[r²SCAN] hexagonal FePd3 (space group P6_3/mmc): incompressibility = 185 GPa; vs observed: FePd3 (atomically ordered cubic (Cu3Au type), Pm-3m): bulk modulus = 183 GPa (high-pressure powder neutron diffraction)